Calculations on CaYSe2 [R-3m] with PBEsol yield an atomic volume of 24 A^3/atom.
With r2SCAN-L, we obtain for SbTe5 [No. 10] an atomic volume of 34 A^3/atom.
Calculations on Al3BP3Sb [P3m1] with PBEsol yield an atomic volume of 20 A^3/atom.
Calculations on AgCuPS4 [No. 82] with LDA yield an atomic volume of 20 A^3/atom.
With r²SCAN, we obtain for Cs2Hg3Hf2S8 [P-1] an atomic volume of 30 A^3/atom.
Calculations on CaBi2 [No. 63] with HSE06 yield an atomic volume of 31 A^3/atom. In experiments on CaBi2 (Cmcm), the volume is 30.82 Å³/atom (diffraction).
Calculations on TaIrGe [No. 187] with MACE-MPA-0 (machine-learned potential) yield an atomic volume of 15 A^3/atom.
Calculations on titanium(IV) selenide (TiSe2) [No. 186] (biaxial ε_∥ = +1.6%, (0001) plane) with r2SCAN+D3(BJ) yield an atomic volume of 23 A^3/atom. In experiments on unstrained TiSe2 (P-3m1), the volume is 21.80 Å³/atom (diffraction).
With r2SCAN+D3(BJ), we obtain for ordered W0.25Mo0.75Se2 [No. 187] (+1.5% [11-20] uniaxial strain) an atomic volume of 21 A^3/atom.
With HSE06, we obtain for Ba2Sr2Ag4SbAs3 [Cm] an atomic volume of 27 A^3/atom.
With PET-OMat-S (machine-learned potential), we obtain for Ge4SSeTe2 [R3m] (-1.5% biaxial strain in the (0001) plane) an atomic volume of 25 A^3/atom.
Calculations on GeSi5 [No. 119] with PBEsol yield an atomic volume of 20 A^3/atom.
Calculations on K3ScNb2O8 [P-3m1] with PBEsol yield an atomic volume of 16 A^3/atom.
Calculations on SrMgAg5 [No. 119] with r²SCAN yield an atomic volume of 21 A^3/atom.
With PBEsol, we obtain for Tl2InH3F6 [No. 12] an atomic volume of 19 A^3/atom.
Calculations on AuAlSSe [I212121] with r²SCAN yield an atomic volume of 22 A^3/atom.
With vdW-DF, we obtain for ordered Sr0.25Ba0.75S [No. 123] an atomic volume of 33 A^3/atom.
With rVV10, we obtain for BaSrGe4As4 [No. 10] an atomic volume of 26 A^3/atom.
With MACE-MPA-0+D3(BJ) (machine-learned potential), we obtain for NaLiCdO2 [No. 12] an atomic volume of 13 A^3/atom.
With optB88-vdW, we obtain for Ta2WV [P4/mmm] an atomic volume of 16 A^3/atom.
Calculations on LaBi2As [C2/m] with SOGGA11 yield an atomic volume of 27 A^3/atom.
With PBEsol, we obtain for InGaBP3 [No. 156] (biaxial ε_∥ = -0.5%, (0001) plane) an atomic volume of 19 A^3/atom.
With OFR2, we obtain for Ru2Ga3 [No. 139] an atomic volume of 14 A^3/atom.
With rMS-RPBEl, we obtain for half-Heusler MnCoTe (+3% [111] uniaxial strain) an atomic volume of 17 A^3/atom.